CuLa2N2 (I4/mmm) | r²SCAN | atomic volume: 17 A^3/atom
Be3Zn5S5Se3 (P3m1) | PBEsol | atomic volume: 18 A^3/atom
LaPt3Zn2 (P6/mmm) | SevenNet-0 (machine-learned potential) | atomic volume: 19 A^3/atom
Pt2AgZn (P4/mmm) | PET-OMat-S (machine-learned potential) | atomic volume: 16 A^3/atom
RbMgTeI (P3m1) | r²SCAN | atomic volume: 40 A^3/atom
RbYS2 (P6_3/mmc) | HSE06 | atomic volume: 27 A^3/atom [observed: RbYS2 (R-3m): volume 26.95 Å³/atom (302 K, diffraction)]
Ta2Nb2AsN3 (Pmm2) | PET-OMat-S (machine-learned potential) | atomic volume: 13 A^3/atom
fluorite-type CoSi2 (Fm-3m), -3% uniaxial strain along [111] | PBEsol | atomic volume: 12 A^3/atom [observed: unstrained CoSi2 (Fm-3m): volume 12.87 Å³/atom (diffraction)]
HgCu4 (I4/m) | AM05 | atomic volume: 13 A^3/atom
CuIr3 (Cmmm), +1.2% uniaxial strain along [100] | PBEsol | atomic volume: 14 A^3/atom
Li2CdF6 (Fm-3m) | HSE06 | atomic volume: 13 A^3/atom
K2Ag2ThS4 (C2/m), +0.8% uniaxial strain along [100] | SevenNet-0 (machine-learned potential) | atomic volume: 26 A^3/atom
In2MnZnF6 (Fm-3m) | r²SCAN | atomic volume: 15 A^3/atom
Sr2SnO4 (Cmce), -3% biaxial strain in the (100) plane | HSE06 | atomic volume: 14 A^3/atom
NbZn2 (I4/mmm) | r²SCAN | atomic volume: 15 A^3/atom [observed: NbZn2 (P63/mmc): volume 15.02 Å³/atom (diffraction)]
CsIrS2 (R-3m) | TPSS | atomic volume: 26 A^3/atom
Pd9InSn2 (P-3m1) | PBEsol | atomic volume: 16 A^3/atom
La3Y3InGa2Ge3 (C2), +1.5% biaxial strain in the (001) plane | r²SCAN | atomic volume: 27 A^3/atom
Rb2HgSe (Fm-3m) | r²SCAN | atomic volume: 35 A^3/atom
GaP (P4_2/mnm) | r²SCAN | atomic volume: 21 A^3/atom [observed: GaP (F-43m): volume 20.24 Å³/atom (diffraction)]
PbCd3Se3Te (Pmm2) | r²SCAN | atomic volume: 33 A^3/atom
GaTe (R-3m) | rev-vdW-DF2 | atomic volume: 31 A^3/atom [observed: GaTe (C2/m): volume 29.94 Å³/atom (diffraction)]
B1 ScS, -2.25% uniaxial strain along [001] | HSE06 | atomic volume: 17 A^3/atom [observed: unstrained ScS (Fm-3m): volume 17.23 Å³/atom (diffraction)]
ScZrRhCu (F-43m), at 12 GPa | TM | atomic volume: 16 A^3/atom